Calculated properties

Formula & Space group & System & Theory & Volume [Å³/atom] & observed \\
\hline
Y$_{2}$Cu$_{3}$Si & R$\bar{3}$m & - & DFT-PBEsol & 16.3 & - \\
NiAs-type IrSb & - & - & DFT (LDA) & 18.8 & - \\
alpha-Sr2CrO4 & I4/mmm & - & DFT-r2SCAN & 12.9 & Sr2CrO4 (Pna21): volume 14.80 Å³/atom (diffraction) \\
MgNb$_{2}$Ni$_{3}$ & P4/mmm & +1.6% (001) biaxial strain & DFT-PBEsol & 13.9 & - \\